DFT results

1. HgZn2S2Se (Imm2): PET-OMat-S (machine-learned potential) (remark: without LO-TO splitting) ω_max(Γ) 286 cm^-1
2. Pd5Hg (Cmmm): PBEsol density of states N(E) averaged over approximately EF ± 0.2 eV 1.220 states/eV per atom, VRH shear modulus G 50.94 GPa, Young's modulus E in the Hill approximation 139.9 GPa, VRH Poisson's ratio 0.373, polycrystalline P-wave velocity 4.362 km s⁻¹, transverse acoustic velocity vT in polycrystalline form 1.960 km s⁻¹
3. BaCaAs2 (P-6m2), +2% [1-100] uniaxial strain, lateral dimensions fixed: SG4 E_strained − E_unstrained 2.647 meV/atom, uniaxial stress (+ tensile, − compressive) 1.446 GPa
4. SbSeCl (R3m): PET-OMAD-S+D3(BJ) (machine-learned potential) average lattice thermal conductivity at 300 K 2.015 W/(m K), phonon thermal conductivity perpendicular to the c-axis at 300 K 2.567 W/(m K), κL,c(300 K) 0.909 W/(m K), average lattice thermal conductivity of the isotopically pure crystal at 300 K 2.027 W/(m K)
5. CsCu3O2 (P-3m1): HSE06 computed band-gap energy 2.84 eV
6. Sr6SeSTe4 (C2/m): vdW-DF-cx E_f -2.05 eV per atom
7. LaAlSeS (Pm), (001) biaxial strain, ε = -1.6%: PBEsol (remark: doubtful: differences from other cells or methods may come from unequal k-meshes, smearings or other settings) lowest ω_opt(Γ) (< 0 if imaginary) 115.3 cm^-1
8. Hf3GeO8 (I-42m): vdW-DF3-opt2 computed band-gap energy 4.56 eV
9. gallium orthoniobate (C2/m): HSE06 computed band-gap energy 5.12 eV
10. LuScAs2O8 (I-4m2): r2SCAN E_f -2.52 eV per atom
11. Ti2Hf3CN4 (P-6m2): PBEsol (remark: without LO-TO splitting) ω_max(Γ) 631 cm^-1
12. TiTeH2 (Cm): r2SCAN density of states N(E) averaged over approximately EF ± 0.4 eV 0.260 states/eV per atom, maximum phonon frequency at Γ (simulation cell) 1188 cm^-1
13. HfTaAg (P4/nmm): PBEsol (remark: without LO-TO splitting) ω_max(Γ) 170 cm^-1
14. barium magnesium tungstate (Fm-3m), using the Ba2CdWO6 cell parameters: LDA average high-frequency dielectric constant 4.506, directionally averaged long-wavelength refractive index 2.123, ne − no 0.000
15. Ca3MgO4 (Cmmm): r2SCAN (remark: without LO-TO splitting) ω_max(Γ) 536 cm^-1
16. Sc4Ga5Si3 (Cm): r2SCAN theoretical density 4.791 g/cm3, mean NN distance 2.693 Å, a 7.968 Å, lattice parameter b 7.671 Å, unit-cell parameter c 7.226 Å, interaxial angle β in the conventional cell 105.9 °
17. half-Heusler TiPtGe (F-43m), at 6 GPa: PBEsol volume per atom 16.7 Å³/atom
18. Ni2Ga2Al (P-3m1): PBEsol ρλ along the c-axis 15.29 10⁻¹⁶ Ω m²
19. YScSbAsO8 (I-4m2): HLE16 computed band-gap energy 3.00 eV
20. MnCo3 (Pm-3m): HSE06 density of states N(E) averaged over approximately EF ± 0.2 eV 0.278 states/eV per atom, spin polarization P close to the Fermi level -26.00 %, max. atomic spin moment ms 3.954 Bohr magnetons; vs experiment: Co0.75Mn0.25 (alloy, Fm-3m): ordered moment = 0.6 μB (for Co, average moment)
21. B3PAsSb (P3m1), at 8 GPa: evGW@r2SCAN computed band-gap energy 1.06 eV
22. YHfCu (P4/nmm): HSE06 E_f -0.08 eV per atom
23. Mg8Sr3Er (P-4m2): r2SCAN net spin moment 0.23 μB per atom
24. Li2CaCl2Br2 (Cmmm): PBEsol+D3(BJ) E_f -2.22 eV per atom
25. chalcopyrite zinc silicon diarsenide: PET-OMAD-S (machine-learned potential) volume per atom 21.4 Å³/atom
26. Ag3AuTeSe (R3), (0001) biaxial strain, ε = +1.6%: HSE06 computed band-gap energy 1.10 eV
27. In3AlSbPAs2 (Cm): r2SCAN E_f -0.36 eV per atom
28. Sb2GaP3 (R3): WC (remark: doubtful: it includes the strain energy of another functional's geometry) E_f 0.16 eV per atom
29. Al2PSb (I-42d): MS2 (remark: doubtful: it includes the strain energy of another functional's geometry) E_f -0.45 eV per atom
30. TiSiC2 (P3m1): PBEsol Debye temperature derived from elastic moduli 684.1 K
31. ZnCd2O3 (Cc): MACE-MPA-0+D3(BJ) (machine-learned potential) volume per atom 14.9 Å³/atom
32. LaCu4In (F-43m), (001) biaxial strain, ε = -2%: PET-OMat-S (machine-learned potential) (remark: without LO-TO splitting) ω_max(Γ) 225 cm^-1